Calculations on AlBN2 [Pc] (+1% uniaxial strain along [001]) with r²SCAN+rVV10 yield an a-axis lattice constant of 3.115 Å, a unit-cell parameter b of 5.556 Å, a c-axis lattice parameter of 4.796 Å, a density of 3.045 g cm⁻³, a mean nearest-neighbour distance of 1.569 Å and a minimum first-shell distance around Al of 1.837 Å.
With r2SCAN, we obtain for In2Al3PAs4 [I-4m2, No. 119] (at 6 GPa) an a-axis lattice constant of 4.006 Å, a c-axis lattice parameter of 28.30 Å, a density of 4.688 g cm⁻³, a mean nearest-neighbour distance of 2.421 Å, a minimum first-shell distance around In of 2.552 Å and a longest In–X distance (X = first-shell neighbor) of 2.554 Å.
Calculations on Sn2Pb2S2TeSe [Pm] (+1.2% uniaxial strain along [100]) with r²SCAN+rVV10 yield an a-axis lattice constant of 4.700 Å, a unit-cell parameter b of 4.166 Å, a c-axis lattice parameter of 11.71 Å, a density of 6.680 g cm⁻³, a mean nearest-neighbour distance of 2.761 Å and a minimum first-shell distance around Pb of 2.856 Å.
Calculations on BiIn2SbTe6 [Pm] (+3% biaxial strain in the (001) plane) with r²SCAN+D3(BJ) yield an a-axis lattice constant of 7.657 Å, a unit-cell parameter b of 4.429 Å, a c-axis lattice parameter of 10.21 Å, a density of 6.586 g cm⁻³, a mean nearest-neighbour distance of 2.985 Å and a minimum first-shell distance around In of 2.910 Å.
Calculations on Ta4Ru3Al [P4/mmm, No. 123] with PBEsol yield an a-axis lattice constant of 2.988 Å, a c-axis lattice parameter of 14.20 Å, a density of 13.80 g cm⁻³ and a mean nearest-neighbour distance of 2.724 Å.
With r2SCAN, we obtain for CuGaSn2O6 [R3, No. 146] an a-axis lattice constant of 5.311 Å, a c-axis lattice parameter of 13.88 Å, a density of 6.859 g cm⁻³ and a mean nearest-neighbour distance of 2.007 Å.
With r2SCAN, we obtain for ScZr2MgN [P4/mmm] (+1.6% biaxial strain in the (001) plane) an a-axis lattice constant of 4.594 Å, a c-axis lattice parameter of 4.438 Å, a density of 4.711 g cm⁻³, a mean nearest-neighbour distance of 2.445 Å, a minimum first-shell distance around Mg of 3.194 Å and a longest Mg–X distance (X = first-shell neighbor) of 3.248 Å.
Calculations on SrCa2Ga [P4/mmm, No. 123] with r2SCAN yield an a-axis lattice constant of 3.784 Å, a c-axis lattice parameter of 10.04 Å, a density of 2.743 g cm⁻³ and a mean nearest-neighbour distance of 3.341 Å.
With r2SCAN, we obtain for V4ZnC2S [P-6m2, No. 187] an a-axis lattice constant of 3.015 Å, a c-axis lattice parameter of 11.72 Å, a density of 5.855 g cm⁻³ and a mean nearest-neighbour distance of 2.158 Å.
With r2SCAN, we obtain for magnesium hexafluorostannate (MgSnF6) [C2/m, No. 12] (remark: doubtful: two programs disagree under PBEsol) an a-axis lattice constant of 9.305 Å.
Calculations on Sn6Si3Ge [R3m, No. 160] (-1% uniaxial strain along [11-20]) with r2SCAN yield an a-axis lattice constant of 4.349 Å, a c-axis lattice parameter of 53.34 Å, a density of 4.990 g cm⁻³, a mean nearest-neighbour distance of 2.587 Å, a minimum first-shell distance around Sn of 2.592 Å and a longest Sn–X distance (X = first-shell neighbor) of 2.844 Å.
Calculations on In2Ga4PAs5 [P3m1, No. 156] with r2SCAN yield an a-axis lattice constant of 4.073 Å, a c-axis lattice parameter of 20.20 Å, a density of 5.230 g cm⁻³ and a mean nearest-neighbour distance of 2.464 Å.
Calculations on CaPtGaAl2 [I4mm, No. 107] with r2SCAN yield an a-axis lattice constant of 4.167 Å, a c-axis lattice parameter of 11.04 Å, a density of 6.221 g cm⁻³ and a mean nearest-neighbour distance of 2.630 Å.
Calculations on Sc2MnAuC [P4/mmm, No. 123] with r2SCAN (remark: not the ground state) yield an a-axis lattice constant of 4.537 Å, a c-axis lattice parameter of 3.923 Å, a density of 7.276 g cm⁻³, a mean nearest-neighbour distance of 2.292 Å, a minimum first-shell distance around C of 1.962 Å and a longest C–X distance (X = first-shell neighbor) of 1.962 Å.
Calculations on beta-vanadia (+2.4% biaxial strain in the (001) plane) with r²SCAN+D3(BJ) yield an a-axis lattice constant of 6.418 Å, a unit-cell parameter b of 3.620 Å, a c-axis lattice parameter of 6.908 Å, a density of 3.765 g cm⁻³, a mean nearest-neighbour distance of 1.700 Å and a longest O–X distance (X = first-shell neighbor) of 1.902 Å. In the lab, V2O5 (P21/m) shows a = 7.102, b = 3.567, c = 6.274 Å (powder X-ray diffraction, on the paper's own axes). In the lab, unstrained V2O5 (rhombic, Pmmn) shows a density of 3.357 g/cm³ (291 K).
Calculations on NiAs-type aluminium phosphide [P6_3/mmc, No. 194] (at 2 GPa) with r2SCAN yield an a-axis lattice constant of 3.576 Å, a c-axis lattice parameter of 5.678 Å, a density of 3.061 g cm⁻³, a mean nearest-neighbour distance of 2.506 Å, a minimum first-shell distance around Al of 2.506 Å and a longest Al–X distance (X = first-shell neighbor) of 2.506 Å. Experimentally, AlP (cubic, F-43m) at ambient pressure has a density of 2.4 g/cm³ (300 K).